Ba2LaTaO6 (space group R-3), Sc substituting for Ba, 1 in 8
functional: mTASK
calculated largest energy gap near the Fermi level: 3.880 eV
calculated occupied-unoccupied gap: 1.232 eV

Ag4TeO4S (space group P213, no. 198)
functional: r²SCAN
calculated largest energy gap near the Fermi level: 1.267 eV
calculated occupied-unoccupied gap: 1.267 eV

LaNbO4 (space group P21)
functional: RS-DDH
calculated largest energy gap near the Fermi level: 4.899 eV
calculated occupied-unoccupied gap: 4.899 eV
expt.: LaNbO4 (C2/c): optical gap = 4.35 eV (from a fit that allows for excitons, at an unstated temperature, by diffuse reflectance, on a powder)

Th3P4-type Zr3N4, yttrium incorporated on the zirconium sublattice (Y_Zr), 1/12 substitution
functional: HSE06
calculated largest energy gap near the Fermi level: 1.616 eV
calculated occupied-unoccupied gap: 0.000 eV
expt.: undoped Zr3N4 (cubic (c-Zr3N4), I-43d): band gap = 1.6 eV

Li3Tl12S2F13 (space group P1, no. 1), closely spaced dopants
functional: HSE06
calculated largest energy gap near the Fermi level: 2.585 eV
calculated occupied-unoccupied gap: 2.585 eV

pyrite-type MgO2
functional: GW (G₀W₀@r2SCAN)
calculated largest energy gap near the Fermi level: 7.951 eV
calculated occupied-unoccupied gap: 7.951 eV
expt.: MgO2 (Pa-3): optical gap = 4.41 eV (nanostructure, UV-Vis absorption)

Mg2GeO4 (space group Imma, no. 74), gallium incorporated on the germanium sublattice (Ga_Ge), 1/4 substitution
functional: HSE06
calculated largest energy gap near the Fermi level: 4.083 eV
calculated occupied-unoccupied gap: 0.000 eV
total magnetization of the cell: 1 μ_B
highest spin magnetic moment among all atomic sites: 0.297 μ_B
expt.: Mg2GeO4 (spinel, Fd-3m): optical gap = 5.1 eV (film, spectroscopic ellipsometry)

Cs2V5O13 (space group I4mm, no. 107), neutral cesium vacancy defect (Va_Cs), 40-atom supercell
functional: HSE12s
calculated largest energy gap near the Fermi level: 1.290 eV
calculated occupied-unoccupied gap: 0.438 eV
total magnetization of the cell: 1 μ_B
highest spin magnetic moment among all atomic sites: 0.729 μ_B